Simulation summary

Formula & Symmetry & Functional & Remark & Result & lab value \\
\hline
tetragonal MgTa₂O₆ & P4₂/mnm, no. 136 & r2SCAN & of the electrons alone, at long wavelengths & refractive index 2.16; birefringence 0.0976 & refractive index 2.18 (along c, direct focusing in a polarizing microscope) \\
rock-salt PbTe & Fm3̄m, no. 225 & OFR2 & - & isotropic shear modulus 27.3 GPa; isotropic Young's modulus 68.0 GPa; isotropic Poisson's ratio 0.247; elastic constant C11 124 GPa; elastic constant C12 5.0 GPa; elastic constant C13 5.0 GPa & shear modulus 23.1 GPa, Young's modulus 58 GPa, Poisson's ratio 0.26, C11 125.8 GPa (10 K, measured by Houston et al.), C12 7.64 GPa (single crystal, 303.2 K) \\
LiCrGe2O6 & P21/c & SCAN & - & lattice constant a 9.530 Å; lattice constant b 8.729 Å; lattice constant c 5.337 Å; cell angle β 103.06 degrees & a = 9.792, b = 8.715, c = 5.335 Å (monoclinic pyroxene, low-temperature, 2 K, neutron powder diffraction, on the paper's own axes) \\
antifluorite Li₂S & - & PBE0 & - & calculated least direct gap 6.08 eV & - \\
orthorhombic La₄FeSb₂S₁₀ & Pbcm, no. 57 & r²SCAN0 & in its own antiferromagnetic order & magnetic moment 0.00 μB/atom & - \\
La3S4 & I-43d & optB86b-vdW & - & lattice constant a 8.682 Å & a = 8.73 Å \\
orthorhombic Ba₃Gd₂P₄S₁₆ & Pbcn, no. 60 & BEEF-vdW & - & spin moment of Gd 6.90 μB & - \\
orthorhombic alpha-CuSCN & - & revTPSS & - & volume 16.4 Å³/atom & volume 16.53 Å³/atom (diffraction) \\
alpha-quartz-type GaAsO4 & P3121 & AM05 & - & elastic constant C33 84.1 GPa; elastic constant C44 28.6 GPa; elastic constant C66 17.4 GPa & C33 103.5 GPa (single crystal, Brillouin spectroscopy), C44 30.7 GPa (single crystal, Brillouin spectroscopy), C66 19.12 GPa (single crystal, Brillouin spectroscopy) \\
Cu3Au-type Pd₃Sn & - & PBE+D3 & - & volume 15.8 Å³/atom & volume 15.71 Å³/atom (diffraction) \\
trirutile-type NiTa₂O₆ & - & r²SCAN+rVV10 & - & volume 11.2 Å³/atom & volume 11.33 Å³/atom (diffraction) \\
alpha-NiS & P6₃/mmc, no. 194 & LDA & - & bulk modulus 175 GPa & bulk modulus 156 GPa (NiAs type, isothermal, powder XRD) \\
monoclinic CrCl₃ & C2/m, no. 12 & vdW-DF3-opt2 & - & lattice constant a 5.946 Å; lattice constant b 10.294 Å; lattice constant c 6.031 Å; cell angle β 108.61 degrees & a = 5.96, b = 10.319, c = 6.116 Å (monoclinic, powder, 293 K, neutron diffraction, on the paper's own axes) \\
cubic UO₂ & Fm3̄m, no. 225 & vdW-DF-cx & - & volume 12.9 Å³/atom & volume 13.63 Å³/atom (diffraction) \\
monoclinic Re₄Si₇ & Cm, no. 8 & optB86b-vdW & - & formation energy -0.38 eV/atom & - \\
monoclinic Ag₃VO₄ & C2/c, no. 15 & HSE06 & - & lattice constant a 10.678 Å; lattice constant b 5.085 Å; lattice constant c 10.191 Å; cell angle β 116.95 degrees & a = 10.188, b = 4.975, c = 10.201 Å (single crystal, 153 K, single-crystal X-ray diffraction, on the paper's own axes) \\